Simulation summary

compound	space group	system	measured	method	result
Pb3CdSe4	P4/mmm	-	-	DFT-LDA	mean atomic volume 26.0 Å3/atom
Zr3VIn2C2	P3m1	-	-	r²SCAN+rVV10	mean atomic volume 17.0 Å3/atom
rutile (TiO2)	-	-	volume = 10.41 Å³/atom (diffraction)	rigid-ion Morse (force field)	mean atomic volume 10.5 Å3/atom
CdMg3O4	R-3m	-	-	mBJ	computed minimum vertical band gap 4.068 eV
Lu2S3	Pnma	uniaxial strain ∥ [001]: +1%	-	r²SCAN	CBM effective mass 0.44 m_e
Pb3Zn2S4Se	R3m	cell parameters taken from Pb3Cd2S4Se	-	GGA-PBEsol	average nearest-neighbor distance ⟨d_NN⟩ 2.693 Å; mean bond length between the Zn site and its 6 nearest neighbours 2.749 Å
AgIn	P4mm	Cmm2 symmetry before relaxation	-	PBEsol+D3(BJ)	DOS near E_F (about ±0.2 eV) 0.403 states/eV per atom
RuNi5	Amm2	+3.6% biaxial strain in the (010) plane	-	GGA-PBEsol	unit-cell parameter a 4.205 Å; b 2.438 Å; lattice parameter c 13.45 Å; theoretical density 9.502 g cm⁻³; average nearest-neighbor distance ⟨d_NN⟩ 2.438 Å; distance from nickel to the closest atom in its first coordination shell 2.438 Å